Calculated properties

## GaHfPd2 (space group Fm-3m)
LAK results
lattice constant a: 6.470 Å

## jacobsite (Fe2MnO4)
B3LYP results
electronic permittivity: 6.05

## MAX-phase AlCr2C
PBEsol results
elastic constant C33: 384 GPa
elastic constant C44: 148 GPa
elastic constant C66: 152 GPa

## LaPO4 (space group P21/c)
LAK results
isotropic shear modulus: 51.4 GPa
isotropic Young's modulus: 134 GPa
isotropic Poisson's ratio: 0.306
elastic constant C11: 245 GPa
elastic constant C12: 74.5 GPa
elastic constant C13: 72.8 GPa
measured: shear modulus = 52 GPa (monazite), Young's modulus = 133 GPa (polycrystal), Poisson's ratio = 0.28 (monazite)

## L12 In3Yb
BEEF-vdW results
volume: 26 Å³/atom
measured: volume = 24.60 Å³/atom (diffraction)

## Ti3Na2O7 (space group P2_1/m)
HSE06 results
theoretical band gap: 4.9 eV
measured: optical gap = 3.7 eV (pristine, undoped, UV-vis diffuse reflectance)

## orthorhombic PbCsBr3 (space group Pnma)
PBE0 results
volume: 41 Å³/atom
measured: volume = 39.83 Å³/atom (diffraction)

## Nb2Mg4O9 (space group P-3c1)
r2SCAN results
theoretical band gap: 4.2 eV

## Os2Si3 (space group Pbcn)
vdW-DF-cx results
lattice constant a: 11.170 Å
lattice constant b: 8.988 Å
lattice constant c: 5.594 Å
measured: a = 11.094, b = 8.927, c = 5.551 Å (diffraction, on the paper's own axes)

## wurtzite ZnS (space group P63mc)
B3LYP results
elastic constant C33: 136 GPa
elastic constant C44: 29.6 GPa
elastic constant C66: 34.0 GPa
measured: C33 = 140 GPa (single crystal, ultrasonic), C44 = 28.6 GPa, C66 = 32.4 GPa

## Mg7Si4O16H2 (space group C2)
BLYP results
isotropic shear modulus: 79.8 GPa
isotropic Young's modulus: 196 GPa
isotropic Poisson's ratio: 0.231

## chalcopyrite GaAgSe2
LDA results
theoretical least direct gap: 0.19 eV
measured: band gap = 1.83 eV (direct)

## B1 LiCl
HSEsol results
energy of formation: -2.0 eV/atom
measured: formation enthalpy = -408.27 kJ/mol, or -2.1157 eV/atom (powder, 298.15 K, solution calorimetry)

## In(OH)3 (space group R-3)
HSEsol results
theoretical least direct gap: 4.81 eV
measured: In(OH)3 (Im-3): band gap = 5.17 eV

## Sn3HgCs2Se8 (space group P2_12_12_1)
r2SCAN+rVV10 results
lattice constant a: 7.962 Å
lattice constant b: 12.639 Å
lattice constant c: 18.569 Å
measured: a = 7.92, b = 12.666, c = 18.538 Å (293 K, diffraction, on the paper's own axes)

## Zn2EuP2 (space group P-3m1)
vdW-DF3-opt2 results
net moment: 1.4 μB/atom
measured: saturation moment per atom = 1.36 μB (trigonal CaAl2Si2-type, single crystal, 2 K, SQUID magnetisation isotherm)

## delafossite PdCoO2
PBE+D3 results
elastic constant C33: 540 GPa
elastic constant C44: 57.8 GPa
elastic constant C66: 98.3 GPa

## CsMnBr3 (space group P63/mmc)
vdW-DF-cx results
elastic constant C33: 40.9 GPa
elastic constant C44: 4.7 GPa
elastic constant C66: 10.4 GPa
measured: C33 = 39.3 GPa (single crystal, 298 K, ultrasonic phase comparison), C44 = 2.9 GPa (single crystal, 298 K, ultrasonic phase comparison)

## Cr2FeO4 (space group Fd-3m)
vdW-DF3-opt2 results
volume: 10 Å³/atom
measured: volume = 10.50 Å³/atom (diffraction)

## Fe2Se3O9 (space group P6_3/m)
optB86b-vdW results
volume: 14 Å³/atom
measured: volume = 14.04 Å³/atom (293 K, diffraction)

## cubic MnKF3
r2SCANh results
remark: in its own antiferromagnetic order
net moment: 0.0 μB/atom

## YK3F6 (space group P2_1/c)
r2SCANh results
remark: the highest polar mode's
TO phonon at Γ: 417 cm⁻¹

## Hg6Cs2S7 (space group P4_2nm)
PBE+D3 results
energy of formation: -0.5 eV/atom

## VOCl (space group Pmmn)
optB86b-vdW results
theoretical band gap: 0.0 eV
measured: band gap = 2.0 eV

## Nb2Rb3AsSe11 (space group Cc)
r2SCAN+D4 results
volume: 30 Å³/atom
measured: volume = 29.12 Å³/atom (diffraction)

## MnP-type PtGe
r2SCANh results
energy of formation: -0.5 eV/atom
measured: formation enthalpy = -90.79 kJ/mol, or -0.4705 eV/atom (direct synthesis calorimetry)

## high-temperature GeS2, lattice parameters and atomic positions from r2SCAN+rVV10
HSE06 results
theoretical band gap: 3.5 eV
measured: GeS2 (amorphous): optical gap = 3.2 eV (298 K, approximate)

## Mn2BaP2 (space group I4/mmm)
vdW-DF3-opt2 results
isotropic shear modulus: 50.4 GPa
isotropic Young's modulus: 128 GPa
isotropic Poisson's ratio: 0.270
elastic constant C11: 150 GPa
elastic constant C12: 74.4 GPa
elastic constant C13: 67.3 GPa

## Zn2Ca (space group Imma)
vdW-DF2 results
volume: 24 Å³/atom

## NbN (space group Fm-3m)
BLYP results
elastic constant C33: 579 GPa
elastic constant C44: 67.2 GPa
elastic constant C66: 67.2 GPa
measured: C44 = 117 GPa (295 K, neutron scattering)

## Au2HfAl (space group Fm-3m)
revPBE results
energy of formation: -0.5 eV/atom

## Ti3GeC2 (space group P63/mmc)
PBEsol results
net moment: 0.0 μB/atom